Simulation summary

At the HSE06 level, rock-salt ZnO [Fm-3m] shows a theoretical E$_g$ of 2.7 eV. In experiments on ZnO (P63mc), the band gap is 3.37 eV (300 K). According to SCAN, a (100)-oriented film of TaMoGe₂Si₂ (about 8 Å thick (on the ordered crystal's own axes), with C for the outermost Ge) has a theoretical E$_g$ of 0.0 eV. At the WC level, TaNb3O8 [C2/m] shows a theoretical E$_g$ of 0.0 eV. According to PBE, hexagonal Mn$_9$InGa$_2$ [P$\bar{6}$2m, No. 189] (remark: doubtful) has a theoretical E$_g$ of 0.0 eV. According to GW (G₀W₀@PBE), monoclinic AlTaO$_4$ [C2/m, No. 12] has a theoretical E$_g$ of 6.2 eV. At the RPBE level, orthorhombic La$_3$AlO$_6$ [Cmc2$_1$, No. 36] shows a theoretical E$_g$ of 4.3 eV. According to HSE06@PBE, the (100) surface of theta-Al$_2$O$_3$ [C2/m, No. 12] (film 5.7 angstroms in thickness) has a theoretical E$_g$ of 6.1 eV. In experiments on bulk Al2O3 (θ, C2/m), the band gap is 7.4 eV. At the PBE+D3(BJ) level, the (110) surface of chalcopyrite AgGaS2 [I-42d] (8.2 Å film) shows a theoretical E$_g$ of 1.6 eV. Experiment gives bulk AgGaS2 (chalcopyrite, I-42d) a band gap of 2.75 eV. At the PBEsol+D3(BJ) level, the (111) surface of vacancy-ordered double perovskite Cs2SnCl6 [Fm-3m] (12.4 Å film) shows a theoretical E$_g$ of 2.8 eV. When bulk Cs2SnCl6 (vacancy-ordered double perovskite, Fm-3m) is measured, the band gap is 3.9 eV. At the GW (G₀W₀@PBE) level, GaAlO3 [R32] shows a theoretical E$_g$ of 6.4 eV. Measurements on GaAlO3 (alloy, R-3c) find a band gap of 6.45 eV (film, XPS energy-loss onset). According to LDA, orthorhombic YNi$_2$Rh$_3$ [Cmmm, No. 65] has a theoretical E$_g$ of 0.0 eV. At the r2SCAN+rVV10 level, a sheet of CdCl2-type CoCl2 [R-3m] (1 layer) shows a theoretical E$_g$ of 1.5 eV. Measurements on CoCl2 (R-3m) find a band gap of 3.9 eV (film, 1 layer, scanning tunnelling spectroscopy at low temperature). At the PBEsol level, rhombohedral AgAl$_4$ [R$\bar{3}$m, No. 166] shows a theoretical E$_g$ of 0.0 eV. At the HSE06 level, trigonal Cs$_2$HfF$_6$ [P$\bar{3}$m1, No. 164] shows a theoretical E$_g$ of 9.3 eV. According to PBEsol, the (010) surface of monoclinic LaYO$_3$ [P2$_1$/m, No. 11] (film 5.6 angstroms in thickness) has a theoretical E$_g$ of 2.5 eV. At the r2SCAN+rVV10 level, the (100) surface of monoclinic HfTiO$_4$ [C2/m, No. 12] (film 10.3 angstroms in thickness) shows a theoretical E$_g$ of 2.7 eV. Measurements on HfTiO4 (orthorhombic, Pbcn) find an optical gap of 3.42 eV (film, annealed, indirect allowed transition, XPS Hf:Ti 0.38:0.62, optical absorption). According to HSE06@PBE, MoSn2 [P6222] has a theoretical E$_g$ of 0.6 eV. At the LDA level, monoclinic In$_3$GaN$_4$ [Pm, No. 6] (remark: doubtful: the gap is so narrow that the bands may be crossed or inverted) shows a theoretical E$_g$ of 0.0 eV. At the PBE+D3 level, AgCuI2 [P21/m] shows a theoretical E$_g$ of 1.1 eV. At the LDA level, the (001) surface of TaGaAs [C2] (4.5 Å film) shows a theoretical E$_g$ of 0.0 eV. According to HSE06@PBE, a two-dimensional (2D) nanosheet of monoclinic MoSSe [Pm, No. 6] (1L) has a theoretical E$_g$ of 2.2 eV. Experiment gives MoSSe (P3m1) an optical gap of 1.68 eV (film, 1 layer, photoluminescence). At the HSE06 level, NaLaHfZrO6 [Cm] shows a theoretical E$_g$ of 5.5 eV. According to HSE06@PBE, GeSi3O8 [Pmmm] has a theoretical E$_g$ of 5.6 eV. According to PBEsol, the (010) surface of monoclinic Pt$_3$NiSi$_4$ [P2$_1$/m, No. 11] (film 8.8 angstroms in thickness) has a theoretical E$_g$ of 0.0 eV.